HfPdCu (space group I4mm), -0.5% biaxial strain in the (110) plane by hybrid DFT (HSE06) -> volume per atom 16.0 A^3/atom
Ag6BiPO8 (space group R3) by hybrid DFT (HSE06) (remark: doubtful) -> calculated Eg (direct) 0.558 eV
hexagonal Hf3Pd2Al3 (space group P-62m) by hybrid DFT (HSE06) -> ΔEf -0.62 eV atom⁻¹
CdSe (space group Fm-3m), +1.5% uniaxial strain along [001] by hybrid DFT (HSE06) (remark: doubtful) -> calculated Eg (direct) 1.681 eV; vs measured: unstrained CdSe (hexagonal, P63mc): band gap = 1.7 eV
Ga4NP3 (space group P3m1) by PET-OMat-S+D3(BJ) (machine-learned potential) -> ΔEf -0.28 eV atom⁻¹
tetragonal Ca2NiGa3Al4 (space group P-4m2) by DFT (PBEsol) -> average DOS within approximately ±0.2 eV of the Fermi level 0.368 states/eV per atom
BaSi2 (space group P4332), -0.75% biaxial strain in the (001) plane by DFT (r2SCAN) -> calculated Eg (direct) 0.171 eV; vs measured: BaSi2 (Pnma): smallest direct gap = 1.39 eV (film, 500 nm, 295 K, direct absorption edge from photocurrent spectrum)
In5GaAs2Sb4 (space group Pm), +0.5% uniaxial strain along [010] by PET-OMAD-S (machine-learned potential) -> volume per atom 25.0 A^3/atom